First-principles data

[HSEsol] CrAsS4, sheet, +2.25% biaxial strain in its plane (remark: not the ground state): computed band gap = 1.6 eV
[GW (G0W0@PBE)] cubic SrTiO₃ (space group Pm3̄m, no. 221): computed band gap = 3.2 eV [experiment: band gap 3.3 eV (perovskite)]